{"formula": "TiTaGe2", "sg": "Pmmm", "xc": "r2SCAN+SOC", "density of electronic states g(E) within roughly 0.2 eV on either side of the Fermi level [states/eV per atom]": 0.498, "average band velocity magnitude at E_F [10⁵ m/s]": 5.385}
{"formula": "Li4OI2", "sg": "I4/mmm", "xc": "LDA", "lowest zone-centre optic mode frequency (negative when imaginary) [1/cm]": 67.67, "mean clamped-ion dielectric constant": 4.345, "mean long-wavelength refractive index": 2.085, "refractive index difference n_e − n_o": -0.003}
{"formula": "Ta4Al3", "sg": "P6/mmm", "xc": "TM", "V/N [Å^3/atom]": 16.4}
{"formula": "MgAl2O4 spinel", "sg": "Fd-3m", "case": "-1% uniaxial strain along [110]", "xc": "HSE06", "calculated lowest direct band-gap energy E_dir [eV]": 7.203}
{"formula": "SrMn2Sb2", "sg": "P-3m1", "case": "biaxially strained by +2% in the (0001) plane, cell otherwise fixed", "xc": "PBEsol", "remark": "not the ground state", "average nearest-neighbor distance ⟨d_NN⟩ [angstrom]": 2.769, "min. Sr–1NN distance [angstrom]": 3.308, "longest Sr–neighbour distance in the first coordination sphere [angstrom]": 3.308}
{"formula": "RbLiZnTe2", "sg": "P3m1", "xc": "r²SCAN", "lowest zone-centre optic mode frequency (negative when imaginary) [1/cm]": 50.28}
{"formula": "HfSi2", "sg": "P6_222", "xc": "PBEsol", "V/N [Å^3/atom]": 15.8, "experiment": "HfSi2 (Cmcm): volume 16.23 Å³/atom (diffraction)"}
{"formula": "Sr2AuO2Br", "sg": "R-3m", "xc": "BLYP", "polycrystalline shear modulus in the Voigt-Reuss-Hill approximation [GPa]": 16.86, "Hill-averaged Young's modulus [GPa]": 44.73, "elastic constant C11 [GPa]": 72.08, "elastic constant C12 [GPa]": 34.86, "elastic constant C13 [GPa]": 24.75}